First-principles data

In1 Ir2 Pb1 (space group #123) was studied in MACE-MPA-0 (machine-learned potential), where its volume per atom equals 18.3 Å³ per atom.
Within PET-MAD-S 1.6 (machine-learned potential), Si6 Ti1 V2 (space group #21) is found to have a volume per atom of 12.8 Å³ per atom.
LaAlIn2O6 (space group R-3) was studied in AM05, where its volume per atom equals 14.1 Å³ per atom.
Within AM05, Ca1 O6 V2 (space group #12) is found to have a volume per atom of 14.2 Å³ per atom.
Within HISS, O2 Pb1 (space group #58) (at 1.5 GPa) is found to have a volume per atom of 13.3 Å³ per atom. Experimentally, O2 Pb1 (P42/mnm) at ambient pressure has a volume of 13.87 Å³/atom (diffraction).
Ca2 Pt3 Zn1 (space group #166) was studied in DFT-HSE06, where its volume per atom equals 18.6 Å³ per atom.
Within DFT (LDA), Pb1 Si1 Sn2 (space group #187) (-3% uniaxial strain along [0001]) is found to have a volume per atom of 29.6 Å³ per atom.
Within EAM (force field), Pt8 Ta1 (space group #139) (+0.8% uniaxial strain along [100]) is found to have a volume per atom of 15.4 Å³ per atom.
Cd1 Hg1 Mg3 Se1 Te4 (space group #8) was studied in DFT-PBEsol, where its volume per atom equals 32.3 Å³ per atom.
Ge4 Ni2 Pd1 (space group #166) (+3% biaxial strain in the (0001) plane) was studied in PET-OMat-S (machine-learned potential), where its volume per atom equals 16.3 Å³ per atom.
Ga1 In1 Na2 Se4 (space group #82) (at 1 GPa) was studied in r²SCAN-L, where its volume per atom equals 27.6 Å³ per atom.
C1 Ge1 Si2 (space group #122) (-0.75% biaxial strain in the (001) plane) was studied in PET-OMat-S (machine-learned potential), where its volume per atom equals 15.0 Å³ per atom.
HgZn2Sn2Te5 (space group Imm2) was studied in HISS (remark: doubtful: it relaxed to a cell whose proportions differ from the given one's by over 8%), where its volume per atom equals 29.7 Å³ per atom.
In4 N1 P1 Sb2 (space group #160) was studied in DFT (LDA), where its volume per atom equals 26.4 Å³ per atom.
Within DFT-HSE06, Al2 As2 In3 P3 (space group #44) is found to have a volume per atom of 24.5 Å³ per atom.
V6N2O (space group P-31m) was studied in DFT (LDA), where its volume per atom equals 10.1 Å³ per atom.
Ga1 N3 Sc2 (space group #164) was studied in CHGNet 0.3.0 (machine-learned potential), where its volume per atom equals 10.9 Å³ per atom.
In1 N3 Sc2 (space group #164) (at 8 GPa) was studied in r²SCAN0, where its volume per atom equals 11.3 Å³ per atom.
Within r²SCAN+SOC, CaAg2Se4 (space group I41/a) is found to have a volume per atom of 24.6 Å³ per atom.
Within DFT-r2SCAN, Ge1 N1 O2 Y1 (space group #74) is found to have a volume per atom of 10.8 Å³ per atom.
Within DFT (LDA), Br1 F2 K1 (space group #194) is found to have a volume per atom of 21.7 Å³ per atom.
rhombohedral LaFeO3 (space group R-3c) (-2.4% biaxial strain in the (0001) plane) was studied in BEEF-vdW (remark: doubtful), where its volume per atom equals 11.7 Å³ per atom. Experimentally, unstrained LaFeO3 (Pnma) has a volume of 12.11 Å³/atom (diffraction).
P1 Pd1 Y1 (space group #194) was studied in r²SCAN+rVV10, where its volume per atom equals 18.6 Å³ per atom.
Ge2Si (space group P-3m1) was studied in DFT-PBEsol, where its volume per atom equals 21.8 Å³ per atom.
Within PET-OMat-S (machine-learned potential), Ba2SrWO6 (space group Fm-3m) is found to have a volume per atom of 16.6 Å³ per atom.
Cd1 F6 K2 (space group #225) was studied in WC, where its volume per atom equals 16.3 Å³ per atom.
Co2 Ni1 P6 Si3 (space group #5) (+1.2% biaxial strain in the (010) plane) was studied in SevenNet-0 (machine-learned potential) (remark: doubtful: it relaxed to a cell whose proportions differ from the given one's by over 8%), where its volume per atom equals 16.3 Å³ per atom.
P1 S2 Ti2 (space group #12) was studied in rVV10, where its volume per atom equals 18.1 Å³ per atom.
Within DFT-r2SCAN, Cu6 Ir1 Ti1 (space group #123) is found to have a volume per atom of 12.5 Å³ per atom.
Ga1 Rh7 (space group #225) (+0.8% uniaxial strain along [001]) was studied in DFT-PBEsol, where its volume per atom equals 13.5 Å³ per atom.
Within MS-PBEl, ZrIn3 (space group I4/mmm) (+2.4% biaxial strain in the (001) plane) is found to have a volume per atom of 23.1 Å³ per atom.
SrCa2Se3 (space group P-3m1) was studied in DFT-PBEsol (remark: doubtful: it relaxed to a cell whose proportions differ from the given one's by over 8%), where its volume per atom equals 26.7 Å³ per atom.